Zr$_6$CN$_3$ [R3, No. 146] | PBE | unit-cell parameter a 5.671 Å | lattice constant c 15.80 Å
MoWS$_4$ [P$\bar{3}$m1, No. 164] | HSE06 | computed widest band gap in the vicinity of the Fermi level 1.286 eV | computed gap between the highest occupied and lowest unoccupied levels 1.286 eV; vs experiment: MoWS4 (alloy, P63/mmc): band gap = 1.4 eV (photoluminescence at ambient conditions)
Ni$_2$Co$_2$MoV [C2, No. 5] | TPSS | N(E) within ~0.4 eV of E$_F$ 1.152 states/eV per atom
Al$_2$Y$_2$GeSi (010) surface [Amm2, No. 38], film thickness 4.0 Å | SevenNet-0 (machine-learned potential) | surface energy per unit area 1.06 J m-2
Si$_3$GeO$_8$ [P3m1, No. 156] | MACE-MPA-0+D3(BJ) (machine-learned potential) | formation enthalpy -2.63 eV atom⁻¹
Al$_2$NP [P3m1, No. 156], biaxially strained by -2% in the ordered crystal's own (0001) plane | LAK | computed gap between the highest occupied and lowest unoccupied levels 0.000 eV
alpha-tungsten (111) surface, film thickness 4.6 Å | PBE (remark: doubtful) | N(E) within ~0.2 eV of E$_F$ 0.624 states/eV per atom
NbTiC$_2$ [P2/m, No. 10] | r2SCAN | N(E) within ~0.4 eV of E$_F$ 0.287 states/eV per atom
ZrCuSiAs [P4/nmm], (100) surface, 7.3 Å film | PBE | N(E) within ~0.2 eV of E$_F$ 0.512 states/eV per atom
In2SbAs [P-4m2] | PBEsol | frequency of the highest optical mode at Γ in the computed cell 195.5 cm-1 | energy relative to the composition-weighted average of InAs and InSb in their F$\bar{4}$3m forms 21.21 meV per atom
AlPtMo$_6$ [Pm$\bar{3}$, No. 200], substitutional In on the Al site (In$_\text{Al}$), 1 out of 4 | PBEsol | unit-cell parameter a 4.952 Å | avg. dopant–NN distance (12 neighbors) 2.808 Å | relative change in mean atomic volume 0.993 %
Nb$_2$O$_5$ (niobium pentoxide) [Pmmn, No. 59], (010) facet, film thickness 12.9 Å | PBEsol | ionization potential 5.82 eV; vs experiment: Nb2O5 (phase not stated): ionisation energy = 7.79 eV
Ti$_3$GaBe$_2$ (10$\bar{1}$0) surface [P$\bar{3}$m1, No. 164], film thickness 7.3 Å | PBE (remark: doubtful: it includes the strain energy of another functional's geometry) | surface energy per unit area 2.06 J m-2
BiSnSbTe$_4$ [R3m, No. 160] | SCAN (remark: doubtful: the gap is so narrow that the bands may be inverted) | average electron effective mass 0.12 m0
Al$_3$PAs$_2$ (100) surface [I$\bar{4}$m2, No. 119], film thickness 10.0 Å | revPBE (remark: doubtful: it includes the strain energy of another functional's geometry) | surface energy per unit area 0.69 J m-2
MoRu2Ir2Al4 [P3m1], neutral Al vacancy (next to 6 Al and 4 Ir), 36-atom cell | r2SCAN | maximum displacement of a host atom from its unrelaxed position 2.079 Å
AlInScN$_3$ [P3m1, No. 156] | PBE | unit-cell parameter a 3.151 Å | lattice constant c 7.690 Å
B2CTe [P3m1] | rev-vdW-DF2 | formation enthalpy 0.79 eV atom⁻¹
Hf$_2$Se$_3$S [Cm, No. 8], freestanding sheet, 3 layers thick | PBE0@PBE | E$_{vac}$ − E$_{CBM}$ 4.50 eV
Ca$_6$AsNSb$_2$ [Fm$\bar{3}$m, No. 225] | MACE-MPA-0 (machine-learned potential) | formation enthalpy -1.02 eV atom⁻¹
LiNiO$_2$ (lithium nickel oxide) [C2/m, No. 12], (100) facet, film thickness 4.8 Å | PBE | net spin moment 0.25 μB per atom
Zn$_2$Mg$_3$O$_5$ (100) surface [C2/m, No. 12], film thickness 17.3 Å | PBEsol | ionization potential 4.18 eV
AlInTi$_6$C$_2$ [P4/mmm, No. 123], neutral vacancy on the Ti sublattice (V$_\text{Ti}$) (site 2 of 3), supercell of 30 atoms | LDA (remark: doubtful: the average over energy may be far from the value at the Fermi level itself, and can even change the other way) | N(E) within ~0.4 eV of E$_F$ 0.658 states/eV per atom
1T-platinum diselenide | optB88-vdW | N(E) within ~0.2 eV of E$_F$ 0.247 states/eV per atom
LaCuOSe [P4/nmm], Ti substituting for La, 1 in 8 | SevenNet-l3i5 (machine-learned potential) | ΔE$_{sub}$ 2.46 eV
TiPtSi [Pnma], neutral Si-on-Ti antisite, 24-atom cell, from the pure elements | PBE (remark: doubtful: it includes the strain energy of another functional's geometry) | formation energy 3.74 eV
GaLiSi [F$\bar{4}$3m, No. 216] | vdW-DF-C09 | Poisson's ratio (Voigt–Reuss–Hill average) 0.187 | longitudinal wave speed c$_L$ in a polycrystal 6.023 km/s | aggregate shear-wave velocity V$_S$ 3.735 km/s | elastic-constant Debye temperature T$_D$ 478.3 K
wurtzite boron nitride, neutral B self-interstitial (B$_\text{i}$), supercell of 36 atoms | PBEsol | maximum displacement of a host atom from its unrelaxed position 0.794 Å
GeSiO$_4$ (100) surface [Pmn2$_1$, No. 31], film thickness 4.2 Å | PBEsol | surface energy per unit area 2.32 J m-2
half-Heusler PtTiGe | LDA | unit-cell parameter a 5.872 Å | mass density 10.35 g cm⁻³ | average distance from each atom to its closest neighbor 2.543 Å | separation of the closest pair of atoms 2.543 Å; vs experiment: a = 5.935 Å (powder, diffraction)
3C-gallium phosphide (110) surface, film thickness 7.8 Å | PBEsol | computed bandgap 1.17 eV; vs experiment: bulk GaP (F-43m): band gap = 2.26 eV (300 K)
ZnNa$_2$GeO$_4$ (010) surface [C2/m, No. 12], film thickness 4.5 Å | PBE | E$_{vac}$ − E$_{CBM}$ 3.22 eV